{"formula": "sodium tantalum fluoride (NaTaF₆)", "sg": "Fm-3m", "xc": "B3PW91", "computed band gap [eV]": 8.8}
{"formula": "Ba-Ag-Zn-Ga compound BaAgZn₂Ga", "sg": "Imm2", "xc": "optB88-vdW", "computed band gap [eV]": 0.0}
{"formula": "SrLa2Te2F4", "sg": "I4/mmm", "xc": "DFT-LDA", "computed band gap [eV]": 0.7}
{"formula": "Ti-Ta-Ir compound TiTaIr₂", "sg": "Pm", "xc": "HSE06 hybrid DFT", "computed band gap [eV]": 0.0}
{"formula": "molybdenum niobium silicide (MoNb₂Si₂)", "sg": "P4/mbm", "xc": "HISS", "computed band gap [eV]": 0.0}
{"formula": "rubidium copper iodide (Rb₃CuI₂)", "sg": "Immm", "case": "+1% (001) biaxial strain", "xc": "HSE06 hybrid DFT", "computed band gap [eV]": 2.7}
{"formula": "MgCd₃SeTe₃", "sg": "P3m1", "case": "-0.75% strain applied along the [11-20] axis", "xc": "HSEsol", "computed band gap [eV]": 1.3}
{"formula": "NaBO₂", "sg": "Cc", "xc": "DFT-LDA", "computed band gap [eV]": 4.1}
{"formula": "B₃N₂As", "sg": "I-4m2", "case": "+0.75% strain applied along the [110] axis", "xc": "DD-r2SCANH", "computed band gap [eV]": 1.9}
{"formula": "CsHHfF6", "sg": "P1", "xc": "HSE06 hybrid DFT", "computed band gap [eV]": 9.0}
{"formula": "Ga₄AlAs₂Sb₃", "sg": "Imm2", "xc": "HSE06 hybrid DFT", "computed band gap [eV]": 0.8}
{"formula": "strontium zinc phosphide (SrZn₂P₂)", "sg": "P-3m1", "xc": "HSE06@PBE", "computed band gap [eV]": 1.5, "experiment": "band gap = 1.7 eV (powder, diffuse reflectance)"}
{"formula": "magnesium zinc oxide (Mg₃ZnO₄)", "sg": "R-3m", "case": "-1.5% [0001] uniaxial strain, lateral dimensions fixed", "xc": "HSE06 hybrid DFT", "computed band gap [eV]": 5.3}
{"formula": "SrInClBr2", "sg": "P21/m", "case": "-2.4% biaxial strain in the (001) plane", "xc": "HSE06 hybrid DFT", "computed band gap [eV]": 3.6}
{"formula": "AgBS₂", "sg": "C2/m", "case": "fixed AgBSe₂ cell", "xc": "HSE06 hybrid DFT", "computed band gap [eV]": 0.0}
{"formula": "Ge₇Si", "sg": "Cm", "xc": "HSE06 hybrid DFT", "computed band gap [eV]": 0.9}
{"formula": "BeZn2SeTe2", "sg": "P3m1", "xc": "WC", "computed band gap [eV]": 0.8}
{"formula": "Pb-Sn compound Pb₇Sn₃", "sg": "C2/m", "case": "+2% (001) biaxial strain", "xc": "HSE06 hybrid DFT", "computed band gap [eV]": 0.0}
{"formula": "Au-Zn-Al compound Au₃Zn₂Al", "sg": "Cmmm", "xc": "HSE03", "computed band gap [eV]": 0.0}
{"formula": "Hf2VS3Te3", "sg": "P3m1", "case": "on the lattice of Hf2NbS3Te3", "xc": "rVV10+SOC", "computed band gap [eV]": 0.0}
{"formula": "beta-Ga₂O₃", "xc": "HISS", "computed band gap [eV]": 5.5, "experiment": "band gap = 4.6 eV (β)"}
{"formula": "La-Fe-Ga compound LaFeGa₅", "sg": "P4/mmm", "case": "fixed ScFeGa₅ cell", "xc": "r2SCAN meta-GGA", "computed band gap [eV]": 0.0}
{"formula": "InAl₄BP₆", "sg": "P3m1", "case": "fixed InAl₄BAs₆ cell", "xc": "HSE06 hybrid DFT", "computed band gap [eV]": 0.9}
{"formula": "iridium manganese telluride (IrMnTe₄)", "sg": "P2/m", "xc": "HSE06 hybrid DFT", "computed band gap [eV]": 0.0}